Computed values

According to PET-MAD-S 1.6+D3(BJ) (machine-learned potential), cubic Ba2BiTaO6 (Fm-3m) (+0.75% uniaxial strain along [001]) has a wavenumber of the lowest-lying optical phonon at the Brillouin zone centre (negative if imaginary) of -145.6 1/cm. At the PBE level, monoclinic ordered Cd0.75Zn0.25S0.25Se0.75 (Pm) (+1.6% biaxial strain in the (001) plane) shows a V/N of 27.7 Å3/atom. At the PBE level, orthorhombic VSnO4 (Pnc2) shows a net magnetization of 0.17 μB/atom. According to PBE, Ga4PAs2Sb (I-42m) has a V/N of 24.6 Å3/atom. At the PBE level, ZnLa4HgSe8 (I-4) (+1% biaxial strain in the (001) plane) shows a cell parameter a of 10.09 Å, a cell parameter along the c axis of 8.993 Å, a ρ of 5.270 g/cm^3, a mean nearest-neighbour (NN) spacing of 2.742 Å, a shortest Hg–X distance (X in the first shell) of 2.734 Å and a longest Hg–neighbour distance in the first coordination sphere of 2.734 Å. At the PBE level, InBN2 (P3m1) (remark: doubtful) shows an ε_s of 43.0. At the PBE level, monoclinic SnGeSiS6 (Cc) (-2% biaxial strain in the (001) plane) shows a calculated VBM–CBM gap of 1.67 eV. At the PBEsol level, trigonal MgCo3O4 (P3m1) (remark: not the ground state) shows a maximum spin magnetic moment on a single atom of 2.314 μB. In the lab, Mo (Im-3m) shows a Debye temperature of 450 K (low-temperature value). At the PBEsol level, molybdenum shows a θ_D from elastic constants of 467.2 K. According to PBE+D3(BJ), monoclinic NbWMo2S8 (Cm) (-2.4% uniaxial strain along [010]) has an energy difference ΔE with respect to the unstrained lattice of 7.178 meV/atom and a uniaxial tensile stress (negative in compression) of -5.412 GPa. According to PBEsol, YAl4GaN6 (P3m1) has an electron effective mass of 0.32 m_0. At the PBEsol level, trigonal ordered In0.5Al0.5N (P3m1) (-1% biaxial strain in the (0001) plane) (remark: doubtful) shows a mean electronic dielectric constant ε_∞ of 6.370. Experiment gives unstrained LiCl (Fm-3m) a volume of 17.00 Å³/atom (diffraction). According to PET-OMAD-S (machine-learned potential), rock-salt LiCl (Fm-3m) (+1% biaxial strain in the (110) plane) has a V/N of 16.5 Å3/atom. In experiments on unstrained ZnS (F-43m), the highest zone-centre phonon is 278 cm⁻¹ (at 16 K, by Raman scattering). At the PBE level, 8H-zinc sulfide (+3% uniaxial strain along [0001]) (remark: without LO-TO splitting) shows a top zone-centre optical mode of 315 1/cm. According to r2SCAN, trigonal Ga4Al2P3As3 (P3m1) (+1% uniaxial strain along [11-20], other dimensions held) has a calculated VBM–CBM gap of 1.15 eV. At the r2SCAN level, Pb3ZrHf2O9 (Cmmm) shows a calculated VBM–CBM gap of 2.92 eV. At the PBEsol+D3 level, trigonal CaCd2As2 (P-3m1) (-1% biaxial strain in the (0001) plane) shows a wavenumber of the lowest-lying optical phonon at the Brillouin zone centre (negative if imaginary) of 72.39 1/cm. At the r2SCAN level, tetragonal Sr3ZrTi2O9 (P4/mmm) shows a ρ of 5.133 g/cm^3, a mean nearest-neighbour (NN) spacing of 2.130 Å, a cell parameter a of 4.011 Å, a cell parameter along the c axis of 11.94 Å and an average of the 12 shortest interatomic distances from the Sr site of 2.830 Å. At the PET-OMat-S (machine-learned potential) level, ilmenite sodium bismuthate (+3.6% shear strain between [11-20] and [1-100]) shows an energy difference ΔE with respect to the unstrained lattice of 2.221 meV/atom and a τ of 1.295 GPa. At the PBE level, tetragonal ordered GeSe0.5S0.5 (P4/mmm) shows a ΔH_f of -0.21 eV per atom. At the SevenNet-l3i5+D3(BJ) (machine-learned potential) level, orthorhombic BaZrSi2O7 (Imma) shows a V/N of 10.8 Å3/atom. According to rSCAN, trigonal SnSi11 (P3m1) (-2.25% biaxial strain in the (0001) plane, other dimensions held) has a density of electronic states g(E) within roughly 0.4 eV on either side of the Fermi level of 0.068 states/eV per atom. According to LAK, orthorhombic MgY2NiCu (Cmmm) has a density of electronic states g(E) within roughly 0.2 eV on either side of the Fermi level of 0.669 states/eV per atom. According to revTPSS, TiVO4 (Cmmm) has a net magnetization of 0.17 μB/atom. According to r2SCAN, PbTi2SnO6 (P4mm) (+1.5% biaxial strain in the (110) plane) has a strain perpendicular to the (110) plane of -1.125 %. At the PBEsol level, tetragonal HfCrC2 (P4/mmm) (remark: not the ground state) shows a ΔH_f of -0.22 eV per atom. At the PET-OMat-S (machine-learned potential) level, monoclinic Ta2MoC3 (C2/m) (+1.5% uniaxial strain along [001], other dimensions held) (remark: doubtful: the cells may differ in a second way, such as a distortion that only some of them made, so their differences needn't come from the stated change) shows an energy difference ΔE with respect to the unstrained lattice of 3.011 meV/atom and a uniaxial tensile stress (negative in compression) of 6.429 GPa. According to PBEsol, tetragonal ordered HfSn0.5Si0.5O4 (I-4m2) has an electron effective mass of 0.54 m_0. According to PET-OMat-S (machine-learned potential), PtCu4Al5 (C2/m) has a ΔH_f of -0.39 eV per atom. At the PBEsol level, Sr2RuSnO6 (I4/m) (-0.8% biaxial strain in the (001) plane) shows a density of electronic states g(E) within roughly 0.2 eV on either side of the Fermi level of 0.504 states/eV per atom, a spin polarisation in the vicinity of the Fermi level of -99.56 %, a maximum spin magnetic moment on a single atom of 1.373 μB, an energy difference ΔE with respect to the unstrained lattice of 1.640 meV/atom and an average in-plane stress (tensile positive) of -2.284 GPa. At the PET-MAD-S 1.6 (machine-learned potential) level, trigonal Hf2ZrO6 (P-3m1) (at 2.5 GPa) shows a V/N of 10.7 Å3/atom. At the PBEsol level, a free-standing 2D crystal of yttrium chloride (+1.5% biaxial strain in its plane) shows an electron effective mass of 2.35 m_0.